DFT results

Formula; Space group; System; measured; Functional; Remark; Result
CuCaAsF; P4/nmm, no. 129; -; -; PET-MAD-S 1.6 (machine-learned potential); -; "Hill-averaged shear modulus GH 31.29 GPa; Young's modulus (Voigt–Reuss–Hill average) 81.96 GPa; elastic modulus C11 108.9 GPa; elastic modulus C12 56.16 GPa; elastic modulus C13 58.56 GPa; elastic modulus C33 86.21 GPa"
manganese monoboride; I41/amd, no. 141; -; -; PET-OMat-S (machine-learned potential); -; "Hill-averaged shear modulus GH 160.6 GPa; Young's modulus (Voigt–Reuss–Hill average) 394.7 GPa; elastic modulus C11 379.2 GPa; elastic modulus C12 199.5 GPa; elastic modulus C13 132.8 GPa; elastic modulus C33 499.1 GPa"
B2AsSb; R3m, no. 160; using the B2PSb cell parameters; -; PET-OMAD-S (machine-learned potential); -; "Hill-averaged shear modulus GH 89.70 GPa; Young's modulus (Voigt–Reuss–Hill average) 225.3 GPa; elastic modulus C11 283.4 GPa; elastic modulus C12 94.64 GPa; elastic modulus C13 77.10 GPa; elastic modulus C33 321.8 GPa"
Nb6NiAg intermetallic; Pm-3, no. 200; -; -; SevenNet-l3i5 (machine-learned potential); -; "Hill-averaged shear modulus GH 47.85 GPa; Young's modulus (Voigt–Reuss–Hill average) 132.1 GPa; elastic modulus C11 286.0 GPa; elastic modulus C12 131.9 GPa; elastic modulus C44 34.43 GPa; Hill-averaged Poisson ratio 0.380"
C6H5ClN2; P-1; -; -; PET-MAD-S 1.6+D3(BJ) (machine-learned potential); -; "Hill-averaged shear modulus GH 7.47 GPa; Young's modulus (Voigt–Reuss–Hill average) 19.36 GPa; Hill-averaged Poisson ratio 0.295"
Br; P21/c; -; -; SevenNet-l3i5+D3(BJ) (machine-learned potential); doubtful: it relaxed to a cell whose proportions differ from the given one's by over 8%; "Hill-averaged shear modulus GH 6.30 GPa; Young's modulus (Voigt–Reuss–Hill average) 16.66 GPa; Hill-averaged Poisson ratio 0.322"
palladium silicide (Pd3Si); Pm-3m, no. 221; using the Ni3Si cell parameters; -; MACE-MPA-0 (machine-learned potential); -; "Hill-averaged shear modulus GH 196.7 GPa; Young's modulus (Voigt–Reuss–Hill average) 545.4 GPa; elastic modulus C11 943.5 GPa; elastic modulus C12 730.1 GPa; elastic modulus C44 295.9 GPa; Hill-averaged Poisson ratio 0.387"
lanthanum rhodium iron phosphide (La2Rh4FeP3); P-4m2, no. 115; -; -; PET-OMat-S (machine-learned potential); -; "Hill-averaged shear modulus GH 63.25 GPa; Young's modulus (Voigt–Reuss–Hill average) 165.9 GPa; elastic modulus C11 215.8 GPa; elastic modulus C12 107.0 GPa; elastic modulus C13 112.7 GPa; elastic modulus C33 228.2 GPa"
BaAu2 intermetallic; P6/mmm, no. 191; -; -; MACE-MPA-0 (machine-learned potential); -; "Hill-averaged shear modulus GH 15.77 GPa; Young's modulus (Voigt–Reuss–Hill average) 42.12 GPa; elastic modulus C11 78.21 GPa; elastic modulus C12 53.93 GPa; elastic modulus C13 24.74 GPa; elastic modulus C33 47.76 GPa"
Ge3Si6C; R3m, no. 160; -; -; PET-OMAD-S (machine-learned potential); -; "Hill-averaged shear modulus GH 48.73 GPa; Young's modulus (Voigt–Reuss–Hill average) 123.8 GPa; elastic modulus C11 151.7 GPa; elastic modulus C12 57.41 GPa; elastic modulus C13 50.08 GPa; elastic modulus C33 194.8 GPa"
CaNiAl4Ge2; R-3m; -; -; PET-OMat-S (machine-learned potential); -; "Hill-averaged shear modulus GH 37.02 GPa; Young's modulus (Voigt–Reuss–Hill average) 93.77 GPa; elastic modulus C11 121.9 GPa; elastic modulus C12 44.21 GPa; elastic modulus C13 42.23 GPa; elastic modulus C33 103.3 GPa"
aluminum tin telluride (Al2SnTe); I-42d, no. 122; -; -; SevenNet-0 (machine-learned potential); -; "Hill-averaged shear modulus GH 11.83 GPa; Young's modulus (Voigt–Reuss–Hill average) 32.33 GPa; elastic modulus C11 53.03 GPa; elastic modulus C12 33.44 GPa; elastic modulus C13 34.37 GPa; elastic modulus C33 52.73 GPa"
niobium vanadium oxide (NbVO5); P4/nmm, no. 129; -; -; DFT-PBEsol; -; "Hill-averaged shear modulus GH 47.38 GPa; Young's modulus (Voigt–Reuss–Hill average) 122.1 GPa; elastic modulus C11 228.6 GPa; elastic modulus C12 64.83 GPa; elastic modulus C13 54.45 GPa"
NaLiCa2I6; R3; -; -; PET-OMat-S (machine-learned potential); -; "Hill-averaged shear modulus GH 7.23 GPa; Young's modulus (Voigt–Reuss–Hill average) 18.84 GPa; elastic modulus C11 24.05 GPa; elastic modulus C12 11.02 GPa; elastic modulus C13 11.82 GPa; elastic modulus C33 26.63 GPa"
lutetium copper selenide (LuCu6Se8); Fm-3m, no. 225; -; -; SevenNet-l3i5 (machine-learned potential); -; "Hill-averaged shear modulus GH 5.33 GPa; Young's modulus (Voigt–Reuss–Hill average) 15.42 GPa; elastic modulus C11 56.71 GPa; elastic modulus C12 45.38 GPa; elastic modulus C44 5.11 GPa; Hill-averaged Poisson ratio 0.448"
scandium platinum antimonide (ScPt5Sb); P4/mmm, no. 123; -; -; PET-MAD-S 1.6 (machine-learned potential); -; "Hill-averaged shear modulus GH 59.42 GPa; Young's modulus (Voigt–Reuss–Hill average) 157.7 GPa; elastic modulus C11 229.2 GPa; elastic modulus C12 120.2 GPa; elastic modulus C13 113.0 GPa; elastic modulus C33 219.5 GPa"
ZrPtAu7; Imm2; -; -; SevenNet-0 (machine-learned potential); -; "Hill-averaged shear modulus GH 11.80 GPa; Young's modulus (Voigt–Reuss–Hill average) 34.41 GPa; Hill-averaged Poisson ratio 0.458; vL (polycrystal) 2.983 km s⁻¹; transverse sound velocity vt of the polycrystalline aggregate 0.835 km s⁻¹; Debye temperature ΘD from the average sound velocity 107.9 K"
CrZn6Ga6; C2/m; -; -; MACE-MPA-0 (machine-learned potential); -; "Hill-averaged shear modulus GH 18.46 GPa; Young's modulus (Voigt–Reuss–Hill average) 50.41 GPa; Hill-averaged Poisson ratio 0.365; vL (polycrystal) 3.603 km s⁻¹; transverse sound velocity vt of the polycrystalline aggregate 1.660 km s⁻¹; Debye temperature ΘD from the average sound velocity 218.9 K"
ruthenium tetroxide; I-42m, no. 121; -; -; PET-OMat-S+D3(BJ) (machine-learned potential); -; "Hill-averaged shear modulus GH 8.64 GPa; Young's modulus (Voigt–Reuss–Hill average) 20.81 GPa; elastic modulus C11 27.60 GPa; elastic modulus C12 -2.01 GPa; elastic modulus C13 6.47 GPa; elastic modulus C33 30.28 GPa"
COTe; R3m, no. 160; -; -; PBEsol+D3(BJ); -; "Hill-averaged shear modulus GH 5.92 GPa; Young's modulus (Voigt–Reuss–Hill average) 14.56 GPa; elastic modulus C11 13.22 GPa; elastic modulus C12 4.40 GPa; elastic modulus C13 2.01 GPa"
copper iron aluminum oxide (Cu2FeAlO4); P312, no. 149; -; -; MACE-MPA-0 (machine-learned potential); -; "Hill-averaged shear modulus GH 52.84 GPa; Young's modulus (Voigt–Reuss–Hill average) 138.1 GPa; ω_max(Γ) of the simulation cell 686.9 cm-1; energy relative to the ordered P-3m1 structure 4.972 meV per atom; Hill-averaged Poisson ratio 0.306; vL (polycrystal) 6.117 km s⁻¹"
niobium silicide (Nb7Si); I4/mmm, no. 139; -; -; MACE-MPA-0 (machine-learned potential); -; "Hill-averaged shear modulus GH 30.99 GPa; Young's modulus (Voigt–Reuss–Hill average) 88.20 GPa; elastic modulus C11 242.8 GPa; elastic modulus C12 180.9 GPa; elastic modulus C13 162.5 GPa; elastic modulus C33 230.2 GPa"
AlBa6SbAs; P-6, no. 174; -; -; PET-OMat-S (machine-learned potential); -; "Hill-averaged shear modulus GH 10.75 GPa; Young's modulus (Voigt–Reuss–Hill average) 27.64 GPa; elastic modulus C11 35.07 GPa; elastic modulus C12 20.64 GPa; elastic modulus C13 12.58 GPa; elastic modulus C33 33.17 GPa"
magnesium orthosilicate; I4/mmm, no. 139; -; Mg2SiO4 (Pnma): shear modulus = 81.6 GPa (300 K, isotropic average), Young's modulus = 198 GPa (296 K, from the bulk modulus and Poisson's ratio measured by Chung), Poisson's ratio = 0.241 (295 K, Voigt-Reuss-Hill average of measured elastic constants); DFT-PBEsol; doubtful; "Hill-averaged shear modulus GH 33.09 GPa; Young's modulus (Voigt–Reuss–Hill average) 93.96 GPa; elastic modulus C44 1.10 GPa; Hill-averaged Poisson ratio 0.420"
InGa2BP4; R3m; -; -; GFN1-xTB (tight binding); -; "Hill-averaged shear modulus GH 33.76 GPa; Young's modulus (Voigt–Reuss–Hill average) 89.31 GPa; elastic modulus C11 119.8 GPa; elastic modulus C12 65.22 GPa; elastic modulus C13 53.75 GPa; elastic modulus C33 177.1 GPa"
Co5Ni3Fe2 intermetallic; Amm2, no. 38; -; -; SevenNet-0 (machine-learned potential); -; "Hill-averaged shear modulus GH 59.13 GPa; Young's modulus (Voigt–Reuss–Hill average) 151.7 GPa; Hill-averaged Poisson ratio 0.282; vL (polycrystal) 4.670 km s⁻¹; transverse sound velocity vt of the polycrystalline aggregate 2.572 km s⁻¹; Debye temperature ΘD from the average sound velocity 385.8 K"
cesium bismuth sulfide (CsBiS2); R3m, no. 160; using the RbBiS2 cell parameters; -; DFT-r2SCAN; -; "Hill-averaged shear modulus GH 24.15 GPa; Young's modulus (Voigt–Reuss–Hill average) 62.99 GPa; elastic modulus C11 77.48 GPa; elastic modulus C12 37.48 GPa; elastic modulus C13 40.39 GPa"
TaCrIr6 intermetallic; P4/mmm, no. 123; -; -; DFT-PBEsol; -; "Hill-averaged shear modulus GH 225.7 GPa; Young's modulus (Voigt–Reuss–Hill average) 557.0 GPa; elastic modulus C11 680.8 GPa; elastic modulus C12 134.2 GPa; elastic modulus C13 237.2 GPa; elastic modulus C33 561.2 GPa"
Ba3LaAg4 intermetallic; P4/mmm, no. 123; -; -; PET-OMat-S (machine-learned potential); -; "Hill-averaged shear modulus GH 10.42 GPa; Young's modulus (Voigt–Reuss–Hill average) 27.61 GPa; elastic modulus C11 39.47 GPa; elastic modulus C12 20.35 GPa; elastic modulus C13 19.60 GPa; elastic modulus C33 38.51 GPa"
Li3MgCr2Pd18 intermetallic; I4mm, no. 107; -; -; SevenNet-0 (machine-learned potential); not the ground state; "Hill-averaged shear modulus GH 38.00 GPa; Young's modulus (Voigt–Reuss–Hill average) 104.1 GPa; elastic modulus C11 200.4 GPa; elastic modulus C12 84.36 GPa; elastic modulus C13 119.5 GPa; elastic modulus C33 157.2 GPa"
Nb6AlIn; Pm-3; -; -; PET-MAD-S 1.6 (machine-learned potential); -; "Hill-averaged shear modulus GH 45.29 GPa; Young's modulus (Voigt–Reuss–Hill average) 122.1 GPa; elastic modulus C11 201.0 GPa; elastic modulus C12 100.0 GPa; elastic modulus C44 42.11 GPa; Hill-averaged Poisson ratio 0.348"
Ru4Pt3 intermetallic; I4/mmm, no. 139; -; -; PET-OMat-S (machine-learned potential); -; "Hill-averaged shear modulus GH 129.9 GPa; Young's modulus (Voigt–Reuss–Hill average) 334.8 GPa; elastic modulus C11 511.9 GPa; elastic modulus C12 99.32 GPa; elastic modulus C13 189.1 GPa; elastic modulus C33 399.1 GPa"